sodium tantalum niobium oxide Na$_{2}$TaNbO$_{6}$ (R$\bar{3}$), -1% uniaxial strain along [0001] / PET-MAD-S 1.6 (machine-learned potential) / atomic volume: 12 Å3/atom
indium oxide In$_{2}$O (Pn$\bar{3}$m) / AM05 / atomic volume: 22 Å3/atom
tungsten molybdenum nitride WMo$_{3}$N$_{4}$ (C2/m) / GGA-PBE / atomic volume: 10 Å3/atom
NbCo$_{2}$Al intermetallic (P4/mmm) / GGA-PBE / atomic volume: 13 Å3/atom
Nb3V2N5 (R-3m), at 4 GPa / PET-OMat-S (machine-learned potential) / atomic volume: 10 Å3/atom
HfS$_{3}$SeSn (P3m1) / rev-vdW-DF2 / atomic volume: 23 Å3/atom
niobium oxide NbO$_{2}$ (I4$_{1}$/amd), -0.5% uniaxial strain along [110] / r2SCAN meta-GGA / atomic volume: 12 Å3/atom; vs observed: unstrained NbO2 (I41/a): volume 11.68 Å³/atom (diffraction)
beta-BMo, at 10 GPa / GGA-PBE / atomic volume: 10 Å3/atom; vs observed: BMo (I41/amd) at ambient pressure: volume 10.23 Å³/atom (diffraction)
AlNi intermetallic (R$\bar{3}$m), +3% biaxial strain in the (0001) plane / PET-MAD-S 1.6 (machine-learned potential) / atomic volume: 13 Å3/atom; vs observed: unstrained AlNi (Pm-3m): volume 11.96 Å³/atom (diffraction)
CGe$_{2}$Te$_{6}$ (C222) / GGA-PBEsol / atomic volume: 38 Å3/atom
Al$_{2}$AsGaP$_{2}$ (P3m1) / GGA-PBEsol / atomic volume: 21 Å3/atom
In$_{2}$SeTe (Cm) / MACE-MPA-0+D3(BJ) (machine-learned potential) / atomic volume: 32 Å3/atom
orthorhombic NaO$_{3}$Ta (Pnma), at 2 GPa / PET-OMAD-S+D3(BJ) (machine-learned potential) / atomic volume: 11 Å3/atom; vs observed: NaO3Ta (Pnma) at ambient pressure: volume 12.54 Å³/atom (diffraction)
PbTiBr6 (R3) / vdW-DF2 / atomic volume: 33 Å3/atom
copper silver chloride CuAgCl$_{2}$ (P$\bar{4}$m2) / MACE-MPA-0 (machine-learned potential) / atomic volume: 24 Å3/atom
LaY$_{3}$Pt$_{4}$Bi$_{4}$ intermetallic (Cm), +1.2% biaxial strain in the (001) plane / PET-OMAD-S (machine-learned potential) / atomic volume: 26 Å3/atom